First-principles data

Formula, Symmetry, Functional, Volume per atom [Å3/atom], expt.
Ir2Nb9N8, #160, DFT-r2SCAN, 12, -
ordered CaSe0.5S0.5, #166, r2SCAN+rVV10, 24, -
Sr3Bi2O, Pbam, DFT-r2SCAN, 31, -
Pt2In2Al, #164, DFT-r2SCAN, 19, -
TlB3O5, P212121, DFT-r2SCAN, 12, volume 12.18 Å³/atom (diffraction)
Mg2SnI6, #162, r2SCAN+rVV10, 37, -
Mg3(AsO4)2, #212, DFT-HSE06, 11, -
Ga3Al2O6(AsO4), #31, r2SCAN+rVV10, 12, -